compound, symmetry, functional, result, lab value
RbLi2As, Pmmn, HSE06, calculated least direct gap 1.30 eV, -
monoclinic Cu2 Fe1 Ga1 S4, "C2, no. 5", r²SCAN+rVV10, calculated least direct gap 0.71 eV, -
tetragonal Ge1 Hg1 Te4 Tl2, "I4̄2m, no. 121", HSE06, calculated band gap 0.66 eV, -
rhombohedral Bi1 Cs1 F6, "R3̄, no. 148", PBE, formation energy -2.23 eV per atom, -
orthorhombic Ni1 Sc1 Zn1, "Pnma, no. 62", PBE, bulk modulus 103 GPa, -
orthorhombic Cs1 I3 Sn1, "Pnma, no. 62", r2SCAN, volume 47.3 Å³ per atom, "volume = 43.59 Å³/atom (300 K, diffraction)"
NiSO3·5H2O, P1, r²SCAN+rVV10, volume 8.1 Å³ per atom, -
cubic Bi4 Gd4 Pt3, "P4̄3m, no. 215", r2SCAN, largest atomic moment 7.06 μB; magnetisation 0.00 T; size of the spin polarisation at Fermi level 0.0 %; lead of parallel spins over the best other order -8 meV per magnetic atom, -
rhombohedral Ag1 F6 Re1, "R3̄, no. 148", r2SCAN, density 5.48 g/cm³; energy above competing phases -19 meV/atom; cohesive energy 4.04 eV/atom, -
tetragonal Cl10 Ni3 Rb4, "I4/mmm, no. 139", r2SCAN, density 3.48 g/cm³; energy above competing phases 35 meV/atom; cohesive energy 3.38 eV/atom, -
monoclinic C1 Ce1 N2 W2, "C2/m, no. 12", PBE, formation energy -0.58 eV per atom, -
trigonal F7 H1 Sr2, "P3̄m1, no. 164", r2SCAN, density 3.13 g/cm³; energy above competing phases 118 meV/atom; cohesive energy 3.99 eV/atom, -
tetragonal Fe4 Ni8 Y1, "I4/mmm, no. 139", r2SCAN, formation energy -0.17 eV per atom, -
triclinic Al1 Mn1 O6 Sb2, "P1, no. 1", HSE06, calculated band gap 2.48 eV, -
cubic Co1 F2, "Fm3̄m, no. 225", r²SCAN+U, density 5.21 g/cm³; energy above competing phases 36 meV/atom, Co1 F2 (P42/mnm): density = 4.46 g/cm³ (298 K)
Eu2GeS4, P21, r2SCAN, bulk modulus 21 GPa, -